## NiCuU2P4 (space group P-4m2, tetragonal), 1:1 superlattice
AM05 results
theoretical band-gap energy: 0.00 eV

## Al2Gd (space group P6/mmm, hexagonal)
WC results
magnetic moment per atom: 2.37 μB/atom
measured: Al2Gd (Fd-3m): saturation moment per atom 2.277 μB (pendulum magnetometer)

## GaAlN2 (space group P3m1, trigonal), 2:2 superlattice
HSE06 results
mean atomic volume: 10.9 Å3/atom

## CoSrBaGe (space group Pm, monoclinic), 1:1 superlattice
PBEsol results
mean atomic volume: 31.5 Å3/atom

## RhCuCo4Ti2 (space group P4/mmm, tetragonal), 2:2 superlattice
LDA results
mean atomic volume: 11.3 Å3/atom

## Ga3AgAs2Se2 (space group P-4m2, tetragonal)
PET-MAD-S 1.6 (machine-learned potential) results
Voigt–Reuss–Hill shear modulus: 27.16 GPa
E_VRH: 70.45 GPa
second-order elastic constant C11: 102.8 GPa
second-order elastic constant C12: 23.18 GPa
second-order elastic constant C13: 44.65 GPa
second-order elastic constant C33: 89.81 GPa

## SnCa6GeO2 (space group P4/mmm, tetragonal), 1:1 superlattice
vdW-DF-cx results
remark: doubtful: it includes the strain energy of another functional's geometry
formation enthalpy: -1.84 eV atom⁻¹

## Fe3CoPt2 (space group P2/m)
EAM (force field) results
Debye temperature from elastic wave velocities: 263.8 K